SevenNet-0 (machine-learned potential) run on MoNbS₄ [Cm] (remark: doubtful: it includes the strain energy of another functional's geometry) finished: enthalpy of formation = -0.94 eV/atom
SevenNet-l3i5+D3(BJ) (machine-learned potential) run on corundum-type indium sulfide finished: enthalpy of formation = -0.66 eV/atom; vs lab value: In2S3 (I41/amd): formation enthalpy -0.718 eV/atom (Knudsen mass spectrometry)
PET-OMAD-S (machine-learned potential) run on Ge₃Si₂Sn [I-4m2] finished: enthalpy of formation = 0.05 eV/atom
PBE+D3(BJ) run on Hf4ZrSe10 [C2/m] finished: enthalpy of formation = -1.34 eV/atom
MACE-MPA-0 (machine-learned potential) run on cubic cesium lead chloride [Pm-3m] finished: enthalpy of formation = -1.64 eV/atom
DFT-LDA run on BrClCu₂ [Cm] (remark: doubtful: it includes the strain energy of another functional's geometry) finished: enthalpy of formation = -0.43 eV/atom
r2SCAN meta-GGA run on Zr2TaNbN4 [Pmm2] finished: enthalpy of formation = -1.62 eV/atom
PBE+D4 run on Br₄MgZn [P2/m] (remark: doubtful: it includes the strain energy of another functional's geometry) finished: enthalpy of formation = -1.41 eV/atom
GGA-PBE run on CN₂Ti₃ [P-3m1] finished: enthalpy of formation = -1.48 eV/atom
optB88-vdW run on AgAu₂Sn [P-6m2] (remark: doubtful: it includes the strain energy of another functional's geometry) finished: enthalpy of formation = 0.03 eV/atom
PET-OMAD-S (machine-learned potential) run on AgCaGaSb₂ [P3m1] finished: enthalpy of formation = -0.35 eV/atom
r2SCAN meta-GGA run on MgZn2CdO4 [Pm] finished: enthalpy of formation = -1.83 eV/atom
SevenNet-0 (machine-learned potential) run on BiNaSeTe [R3m] finished: enthalpy of formation = -0.66 eV/atom
MACE-MPA-0+D3(BJ) (machine-learned potential) run on In₂SeTe, two-dimensional (2D) nanosheet finished: enthalpy of formation = -0.31 eV/atom
DFT-LDA run on Ag₃Hg [Pm-3m] finished: enthalpy of formation = -0.02 eV/atom
r2SCAN meta-GGA run on Al₃In₅P₂Sb₆ [Pm] (remark: doubtful: it includes the strain energy of another functional's geometry) finished: enthalpy of formation = -0.27 eV/atom
PET-OMat-S (machine-learned potential) run on PdPtTe2 [Pm] finished: enthalpy of formation = -0.29 eV/atom
GGA-PBEsol run on α-alumina [R-3c] (remark: doubtful: it includes the strain energy of another functional's geometry) finished: enthalpy of formation = -3.15 eV/atom; vs lab value: formation enthalpy -1675 kJ/mol, or -3.473 eV/atom (298.15 K)
PET-OMat-S (machine-learned potential) run on Hg4SeTe2S [Pm] finished: enthalpy of formation = -0.15 eV/atom
GGA-PBEsol run on BrCl₅Cs₂PbSn [I4mm] finished: enthalpy of formation = -1.51 eV/atom
GGA-PBEsol run on Cd₄HgMgSe₆ [Cm] finished: enthalpy of formation = -0.60 eV/atom
RPBE run on O₆PbSrTi₂ [Fm-3m] (remark: doubtful: it includes the strain energy of another functional's geometry) finished: enthalpy of formation = -2.53 eV/atom
PET-MAD-S 1.6 (machine-learned potential) run on WP (tungsten phosphide) [P-6m2] finished: enthalpy of formation = -0.40 eV/atom
DFT-LDA run on Th2S3-type Ti2O3 [Pnma] (remark: doubtful: it includes the strain energy of another functional's geometry) finished: enthalpy of formation = -3.31 eV/atom; vs lab value: Ti2O3 (R-3c): formation enthalpy -1521.6 kJ/mol (298 K)